3R graphite (C), 2D slab, 5 layers / rev-vdW-DF2 (remark: doubtful) / work function 4.46 eV; vs experimental value: C (graphene, P63/mmc): work function 4.39 eV (monolayer, threshold X-PEEM)
B₄CoFe₃ [Pmn2₁] / MACE-MPA-0 (machine-learned potential) / energy of formation -0.38 eV/atom
GeSi4C5 [Cm], neutral Ge-on-C antisite (site 5 of 5), 30-atom cell / HSE06@PBE / calculated widest gap near the Fermi level 1.670 eV / calculated gap between filled and empty levels 1.670 eV
L10 FeNi(110) surface, 8.7 Å film / GGA-PBEsol / work function 4.73 eV
GeNiPdSi(010) surface [P2₁/m], 3.4 Å film / GGA-PBE / density of states within about 0.2 eV of the Fermi level 0.592 states/eV per atom
SrZrTe6 [Amm2], sheet, 1 layer / PBE+D3(BJ) / density of states within about 0.2 eV of the Fermi level 0.356 states/eV per atom
ordered Ta₀.₅Nb₀.₅Sb(100) surface [Imm2], 5.5 Å film / MACE-MPA-0 (machine-learned potential) / surface energy 1.30 J/m2
B2 ScRh [Pm-3m], neutral Rh vacancy, 32-atom cell / r²SCAN (remark: doubtful) / net spin moment of the cell 1.074 μB
θ-CuGa₂(001) surface [P4/mmm], 17.3 Å film / PW91 (remark: doubtful: it includes the strain energy of another functional's geometry) / surface energy 0.79 J/m2
SnSi2C3 [I-4m2] / HSE / calculated widest gap near the Fermi level 1.940 eV / calculated gap between filled and empty levels 1.940 eV
SeSnTe(112̄0) surface [P3m1], 10.3 Å film / GGA-PBEsol / work function 4.83 eV
HfSnO4 [Cm] / HSE06@PBE / calculated widest gap near the Fermi level 4.328 eV / calculated gap between filled and empty levels 4.328 eV
GeSi5 [Imm2], (100) surface, 7.8 Å film, hydrogen-capped / HSE06@PBE / calculated smallest direct gap 1.900 eV
InSc₂(112̄0) surface [P6₃/mmc], 5.0 Å film / GGA-PBEsol / surface energy 1.23 J/m2
PW, (112̄0)-cut slab, about 10 Å thick, with Sb for the outermost P / GGA-PBEsol / mean distance to the nearest neighbour 2.484 Å / height between the outermost atoms 9.661 Å / distance from a replaced site to the nearest atom of the rest of the film 2.840 Å
B₁₂Y(001) surface [Fm3̄m], 11.2 Å film / LDA / density of states within about 0.2 eV of the Fermi level 0.173 states/eV per atom